- Li$_{2}$Ag$_{4}$O$_{3}$ (space group #164), at 6 GPa: GGA-PBEsol lattice constant a 3.006 Å, lattice constant c 13.40 Å, density 7.810 g/cm³, mean distance to the nearest neighbour 2.130 Å, shortest distance from Li to its first shell of neighbours 1.870 Å, longest distance from Li to its first shell of neighbours 1.870 Å
- wurtzite gallium phosphide, biaxial ε$_{∥}$ = +3%, (11$\bar{2}$0) plane: GGA-PBEsol lattice constant a 3.904 Å, lattice constant c 6.505 Å, density 3.983 g/cm³, mean distance to the nearest neighbour 2.372 Å, shortest distance from Ga to its first shell of neighbours 2.372 Å, longest distance from Ga to its first shell of neighbours 2.418 Å [experimental value: GaP (P63mc): a = 3.842, c = 6.335 Å (nanostructure, synchrotron X-ray diffraction); unstrained GaP (cubic -43m, F-43m): density = 4130 kg/m³, or 4.13 g/cm³]
- Be3AlPBi2 (space group P-6m2), at 2 GPa: GGA-PBE lattice constant a 3.778 Å, lattice constant c 11.04 Å, density 6.121 g/cm³, mean distance to the nearest neighbour 2.369 Å, shortest distance from P to its first shell of neighbours 2.088 Å, longest distance from P to its first shell of neighbours 2.181 Å
- AgCo$_{7}$O$_{8}$ (space group #166), under uniaxial strain of +1.5% in the [0001] direction: GGA-PBE lattice constant a 5.844 Å, lattice constant c 15.85 Å, density 6.892 g/cm³, mean distance to the nearest neighbour 2.024 Å, shortest distance from Ag to its first shell of neighbours 2.378 Å, longest distance from Ag to its first shell of neighbours 2.378 Å